Simulation summary

monoclinic sodium nickelate (No. 14)
functional: DFT-LDA
D(E) averaged from about 0.2 eV below to about 0.2 eV above E_F: 0.310 states/eV per atom
spin polarization P close to the Fermi level: 68.95 %
max. atomic spin moment m_s: 0.672 Bohr magnetons
experiment: NaNiO2 (monoclinic Jahn-Teller distorted layered structure, C2/m): ordered moment 1 μB (powder, for Ni, neutron diffraction)

NiBi2 (C2/m), +2.4% uniaxial strain along [001]
functional: r²SCAN
D(E) averaged from about 0.2 eV below to about 0.2 eV above E_F: 0.465 states/eV per atom
energy relative to the unstrained structure: 2.142 meV/atom
uniaxial stress σ (positive in tension): 1.230 GPa